Calculated properties

We ran r2SCAN+D3(BJ) on WMoTe4 (Pmn21) and found that its enthalpy of formation is -0.20 eV/atom.

We ran BLYP on anti-CdCl2-type cesium oxide (R-3m) (remark: doubtful: it relaxed to a cell whose proportions differ from the given one's by over 8%) and found that its V/N is 41.6 Å^3/atom. In experiments on it, the volume is 33.10 Å³/atom (diffraction).